{"compound": "ZnGa2SeS3", "space_group": "Cm", "method": "DFT-PBEsol", "remark": "without LO-TO splitting", "highest optical phonon frequency at Γ [cm^-1]": 349}
{"compound": "Cd5ZnSSe5", "space_group": "R3", "system": "(0001)-plane biaxial strain: +1%", "method": "Stillinger-Weber (force field)", "remark": "without LO-TO splitting", "highest optical phonon frequency at Γ [cm^-1]": 351}
{"compound": "AgMnAlTe3", "space_group": "Cm", "method": "DFT-PBEsol", "remark": "not the ground state; without LO-TO splitting", "highest optical phonon frequency at Γ [cm^-1]": 319}
{"compound": "BaNbP2O8", "space_group": "C2/m", "system": "[100] axis strained by +2.25%, remaining dimensions unchanged", "method": "MACE-MPA-0 (machine-learned potential)", "remark": "without LO-TO splitting", "highest optical phonon frequency at Γ [cm^-1]": 1101}
{"compound": "MgPb4SeTe4", "space_group": "Imm2", "system": "on the lattice of MgHg4SeTe4", "method": "DFT-PBEsol", "remark": "without LO-TO splitting", "highest optical phonon frequency at Γ [cm^-1]": 487}
{"compound": "VPd5", "space_group": "Cmmm", "method": "SevenNet-l3i5 (machine-learned potential)", "remark": "without LO-TO splitting", "highest optical phonon frequency at Γ [cm^-1]": 206}
{"compound": "4H-carborundum", "space_group": "P63mc", "system": "+3% shear deformation between [0001] and [1-100]", "method": "DFT (LDA)", "remark": "without LO-TO splitting", "highest optical phonon frequency at Γ [cm^-1]": 918, "observed": "unstrained SiC (3C (zinc blende), F-43m): highest zone-centre phonon = 797.5 cm⁻¹ (292 K, FTIR reflectance)"}
{"compound": "NaAlSe2", "space_group": "C2/c", "system": "(001)-plane biaxial strain: -1.6%", "method": "PET-OMat-S+D3(BJ) (machine-learned potential)", "remark": "doubtful: it relaxed to a cell whose proportions differ from the given one's by over 8%; without LO-TO splitting", "highest optical phonon frequency at Γ [cm^-1]": 408}